monoclinic BaHf(PO4)2 (C2/m, no. 12) | TASK | TASK-calculated energy separation between the lowest direct gap and the fundamental gap: 0.02 eV
Mn5Si3-type Y5Si3 | isotropic Eliashberg theory in r2SCAN | superconducting critical temperature Tc (isotropic Migdal–Eliashberg, r2SCAN, with any spin–orbit coupling correction): 0.0 K
monoclinic ordered Mg0.25Zn0.75O (Cm, no. 8) | hybrid DFT (HSE06) | theoretical band gap: 3.08 eV [experiment: Mg0.25Zn0.75O (alloy, wurtzite, P63mc): band gap = 3.8 eV (film, 300 K, optical absorption)]
hexagonal Lu2In(11-20) slab (P6_3/mmc, no. 194) | DFT (r2SCAN) | surface energy σ: 1.04 J/m²
Ta4AlC3 (P63/mmc) | DFT (r2SCAN) | intermediate-to-maximum principal plasma frequency ratio: 1 | flat-surface solar absorptance: 46 % | light transmittance τv of a layer of thickness 10 nm under daylight illumination: 14 % | −Re(ε)/Im(ε) at a wavelength of 633 nm: 0.00 | R at 633 nm: 56 % | difference in reflectivity between polarization directions at a wavelength of 633 nm: 8 points
SrNi2F6 (P-31m), temperature: 300 | Boltzmann equation in the hybrid HSE06 (remark: without scattering by spins) | direction-averaged lattice thermal conductivity κ_lat at 300 K from the HSE06 phonon BTE: 5.01 W/m·K | lowest principal lattice thermal conductivity (LTC) at 300 K from an HSE06 phonon BTE calculation: 3.99 W/m·K | highest-to-lowest directional ratio of lattice thermal conductivity κl at 300 K obtained by solving the BTE with HSE06: 1.38
triclinic Ba3SrCa2W2O12 (P1, no. 1) | r2SCAN+rVV10 | theoretical band gap: 3.41 eV
monoclinic Mg2Mn(PO4)2 (P2_1/c, no. 14) | r2SCAN+U | shear modulus μ: 39 GPa | Young modulus: 99 GPa